NaSbV4O12 in P-1, no. 2, +3% biaxial strain in the (001) plane by PBEsol -> average volume per atom 14.9 Å^3/atom
PbTi2GeO6 in Fm-3m, at 8 GPa by SevenNet-0 (machine-learned potential) -> average volume per atom 11.7 Å^3/atom
TaMo3Ni2Co2 in Fmm2, no. 42 by r²SCAN -> average volume per atom 13.1 Å^3/atom
GeSi13 in Cm, at 1 GPa by r²SCAN -> average volume per atom 20.1 Å^3/atom
Ti3W3Al2C4 in P3m1, no. 156, +1.6% uniaxial strain along [0001] by r²SCAN -> average volume per atom 12.3 Å^3/atom
CaMgSc8Cd2Zn4 in P2/m, no. 10 by MACE-MPA-0 (machine-learned potential) -> average volume per atom 21.4 Å^3/atom
V3Co2Pt in P4/mmm by AM05 -> average volume per atom 12.1 Å^3/atom
HgCuBrI in P3m1 by PBEsol -> average volume per atom 30.7 Å^3/atom
Ti3Pt in Pm-3m, no. 221 by PBEsol -> average volume per atom 15.7 Å^3/atom [experimental value: Ti3Pt (Pm-3n): volume 15.91 Å³/atom (diffraction)]
NaAgTa2N4 in C2, no. 5, C2 order by r²SCAN -> average volume per atom 15.2 Å^3/atom
ScAl3N4 in P-43m by CHGNet 0.3.0+D3(BJ) (machine-learned potential) -> average volume per atom 11.3 Å^3/atom
Fe3Pd2Ni in Imma, no. 74 by PBEsol -> average volume per atom 12.4 Å^3/atom
MnPd3PtNi3 in P-4m2 by PBEsol (remark: doubtful) -> average volume per atom 12.9 Å^3/atom
Zr2TiRh3 in Immm, no. 71, +1.5% uniaxial strain along [001] by PBEsol -> average volume per atom 16.8 Å^3/atom
W2Ru5Cu in Amm2, no. 38 by vdW-DF3-opt2 -> average volume per atom 13.8 Å^3/atom
Rb2Na2AuBr2Cl in P2/m, no. 10 by PET-OMat-S (machine-learned potential) -> average volume per atom 35.5 Å^3/atom
Sr2Hf2ZrO8 in C2/m, no. 12 by MACE-MPA-0 (machine-learned potential) -> average volume per atom 15.6 Å^3/atom
ZnSnP14 in Pnma, no. 62, -1.5% uniaxial strain along [010] by WC -> average volume per atom 19.4 Å^3/atom
Mn3Ga in Pmm2 by r²SCAN -> average volume per atom 14.7 Å^3/atom
Hg2PbBi5 in Cm, no. 8 by PBEsol -> average volume per atom 29.2 Å^3/atom
Tl2Te in P-3m1, +1.5% biaxial strain in the (0001) plane by r²SCAN -> average volume per atom 36.6 Å^3/atom [experimental value: unstrained Tl2Te (C2/c): volume 32.68 Å³/atom (293 K, diffraction)]
Y2TaNbSi2 in P-4m2, no. 115 by HSE03 -> average volume per atom 20.7 Å^3/atom
FePdNi4 in C2/m, no. 12 by MACE-MPA-0 (machine-learned potential) -> average volume per atom 11.9 Å^3/atom
LaRhPdSbAs in P4/nmm, no. 129, -3% biaxial strain in the (001) plane by PET-OMat-S (machine-learned potential) -> average volume per atom 20.5 Å^3/atom
Ag2GeS2Te in Imm2 by r²SCAN -> average volume per atom 25.2 Å^3/atom
C2N4O4S3 in C2/c, -3% biaxial strain in the (001) plane by rVV10 -> average volume per atom 14.2 Å^3/atom [experimental value: unstrained C2N4O4S3 (C2/c): volume 15.61 Å³/atom (293 K, diffraction)]
Ag3CuBr8 in R-3m, at 4 GPa by OFR2 -> average volume per atom 22.9 Å^3/atom
AlSc4N5 in R-3m by PET-OMat-S (machine-learned potential) -> average volume per atom 10.9 Å^3/atom
SnMg2F6 in P-62m, no. 189, -1% uniaxial strain along [0001] by LDA -> average volume per atom 12.8 Å^3/atom
ZrOI2 in R3m, no. 160 by rev-vdW-DF2 -> average volume per atom 24.1 Å^3/atom
Mn3Fe2Pt in P3m1 by PBEsol (remark: not the ground state; doubtful) -> average volume per atom 11.3 Å^3/atom
A15 Mo3Ge in Pm-3n, at 4.5 GPa by LDA -> average volume per atom 14.3 Å^3/atom